Simulation summary

1. tetragonal Hf3In2W3 in P4/mmm: DFT (r2SCAN) cell volume per atom 19.6 Å3/atom
2. cubic IrNaO6Rb2 in Fm-3m: DFT (r2SCAN) cell volume per atom 15.0 Å3/atom
3. orthorhombic PdSc in Pnma: DFT (r2SCAN) cell volume per atom 18.5 Å3/atom [measured: PdSc (Pm-3m): volume 17.69 Å³/atom (diffraction)]
4. tetragonal Fe2GaGeMn4 in P-4m2: DFT (r2SCAN) cell volume per atom 12.9 Å3/atom
5. monoclinic CrFeKO4 in Cc: r2SCAN+U cell volume per atom 16.2 Å3/atom
6. cubic O6Pb2SbY in Fm-3m: DFT (r2SCAN) cell volume per atom 14.5 Å3/atom [measured: O6Pb2SbY (C2/c): volume 14.33 Å³/atom (300 K, diffraction)]
7. Lu2MnS4 thiospinel: DFT (r2SCAN) cell volume per atom 23.1 Å3/atom [measured: volume 23.26 Å³/atom (diffraction)]
8. Rb2PoBr6 in Fm-3m: r2SCAN+rVV10 cell volume per atom 35.0 Å3/atom
9. tetragonal FeHg4Se5 in I-4: DFT (r2SCAN) cell volume per atom 28.0 Å3/atom
10. cubic IrLiMnSb in F-43m: DFT (r2SCAN) cell volume per atom 15.4 Å3/atom
11. CaLa3Co4O12 in Im-3: PBE+U cell volume per atom 11.5 Å3/atom
12. orthorhombic CsNa2NiO3 in Pmmn: DFT (r2SCAN) cell volume per atom 16.9 Å3/atom
13. tetragonal HfNiZr in P42/mcm: DFT-PBE cell volume per atom 18.2 Å3/atom
14. hexagonal NdRu3Si2 in P6/mmm: DFT (r2SCAN) cell volume per atom 16.4 Å3/atom
15. tetragonal AgAs2LiMn2 in P4/nmm: DFT (r2SCAN) cell volume per atom 18.7 Å3/atom
16. tetragonal Bi3Sr2 in I4/mmm: DFT (r2SCAN) cell volume per atom 37.3 Å3/atom [measured: Bi3Sr2 (Pnna): volume 35.03 Å³/atom (diffraction)]